Computed values

[rVV10] C2H8MgN2O4S2 (P21/c), at 4 GPa: calculated band gap = 3.8 eV
[GFN1-xTB (tight binding)] NbS4Se4W3 (Imm2, orthorhombic): calculated band gap = 0.0 eV
[HSE06 hybrid DFT] GeH12SiSr2 (R-3m, rhombohedral), +1.2% isotropic strain within the (0001) plane: calculated band gap = 2.0 eV
[HSE06 hybrid DFT] Cd3Rh2 (P-3m1, trigonal): calculated band gap = 0.0 eV
[DFT (PBEsol)] D022-Al3Mg (I4/mmm, tetragonal): calculated band gap = 0.0 eV
[HSE06 hybrid DFT] CdPb3Se4 (P4/mmm, tetragonal), -2% isotropic strain within the (100) plane: calculated band gap = 0.3 eV
[HSE06+D3(BJ)] C16H30Si2 (P-1, triclinic), P = 1 GPa: calculated band gap = 4.8 eV
[HSE12] C22F14 (P21/c, monoclinic), -2% isotropic strain within the (010) plane: calculated band gap = 1.4 eV [measured: C22F14 (P21/c): band gap = 2.5 eV (film, 10 nm)]
[BEEF-vdW] In2Pd3Sc (P4/mmm, tetragonal): calculated band gap = 0.0 eV
[DFT (PBEsol)] Ti2Nb4Ni9 (Cm): calculated band gap = 0.0 eV
[PBEsol+D3(BJ)] C16H20S2 (P-1, triclinic), P = 2 GPa: calculated band gap = 2.3 eV
[rVV10] C16H2Br2F10N4 (P-1), at 2 GPa: calculated band gap = 1.7 eV